Simulation summary

InGaAlAs3 in Cm by GW (G0W0@PBE) → theoretical E_gap 1.32 eV
rhombohedral AsILuRb in R3m, at 4 GPa by PBE+D3(BJ) → theoretical E_gap 1.71 eV
trigonal GaN4Y3 in P3m1, at 8 GPa by GW (G0W0@PBE) → theoretical E_gap 1.44 eV
Hg2SSe in R3m, on the lattice of Cd2SSe by PW91 → theoretical E_gap 0.00 eV
SSeTe2Ti2, sheet, +1% biaxial strain in its plane by PBE → theoretical E_gap 0.00 eV
rhombohedral ordered In0.8Ga0.2Bi in R3m by HSE06 → theoretical E_gap 0.00 eV
alpha-cesium chloride in Pm-3m by HSE06@PBE → theoretical E_gap 6.65 eV; vs measured: band gap = 8.3 eV (CsCl type, mostly low-temperature values)
cubic calcium titanate by HSE06+D3(BJ)-ATM → theoretical E_gap 3.39 eV; vs measured: CaTiO3 (Pnma): band gap = 3.4 eV
c-zirconium(IV) nitride by HSE06@PBE → theoretical E_gap 1.90 eV; vs measured: band gap = 1.6 eV (cubic (c-Zr3N4))
monoclinic As2Ga3P in Cm by PBE0@PBE → theoretical E_gap 2.05 eV
anti-Ruddlesden–Popper Bi2Ca4O by HSE06 → theoretical E_gap 1.51 eV
tetragonal GeO8SiZr2 in I-4 by RPBE → theoretical E_gap 4.23 eV
Hf3S4Se2, sheet, +0.75% biaxial strain in its plane by HSE06@PBE → theoretical E_gap 1.94 eV
tetragonal AlLiP4Sn2 in I-4, at 6 GPa by HSE06@PBE → theoretical E_gap 2.02 eV
monoclinic Hf2NbO8W in Pm by PBEsol → theoretical E_gap 0.00 eV
ZrNbN2 in P-6m2 by r2SCAN → theoretical E_gap 0.00 eV
orthorhombic AlAsIrPt in Pmn2_1, on the lattice of PtNiAlAs by PBEsol → theoretical E_gap 0.00 eV
tetragonal Mo4N4Ta3W in P4mm, +0.75% biaxial strain in the (001) plane by LDA → theoretical E_gap 0.00 eV
Zn6SeS2Te3 in P31m, -1.6% biaxial strain in the (0001) plane by HSE06@PBE → theoretical E_gap 1.17 eV
cubic FeIn4MnO8 in F-43m by AM05 (remark: not the ground state) → theoretical E_gap 0.00 eV
NaZn2BO3F2 in C2, at 5 GPa by HSE06@PBE → theoretical E_gap 5.32 eV
monoclinic B4Co3Fe in Cm by PBEsol → theoretical E_gap 0.00 eV
orthorhombic C2Ge2PbSi3 in Cmm2 by LDA → theoretical E_gap 0.00 eV
CdHgBe2S4 in P3m1, +1.5% uniaxial strain along [0001] by HSE06@PBE → theoretical E_gap 1.71 eV
Pb2MoWO8 in I-4, -1% uniaxial strain along [110] by HSE06@PBE → theoretical E_gap 3.98 eV
orthorhombic O3PbSn in Amm2, -3.6% biaxial strain in the (001) plane, other dimensions held by HSE06 → theoretical E_gap 3.79 eV; vs measured: unstrained O3PbSn (Fd-3m): band gap = 2.8 eV (powder, UV-vis diffuse reflectance)
RbO in P-62m by HSE06@PBE → theoretical E_gap 3.92 eV
VSe4 in C2/c by r2SCAN+D3(BJ) (remark: doubtful: the gap is so narrow that the bands may be crossed or inverted) → theoretical E_gap 0.03 eV
orthorhombic Ga7N8Y in Cmmm by PBEsol → theoretical E_gap 0.00 eV
L12 AlPt3, on the lattice of Pt3In by PBEsol+SOC → theoretical E_gap 0.00 eV
tetragonal Nb2Ru3Ta in P4/mmm by PW91 → theoretical E_gap 0.00 eV
TiZrC2 in P4/mmm by revPBE → theoretical E_gap 0.00 eV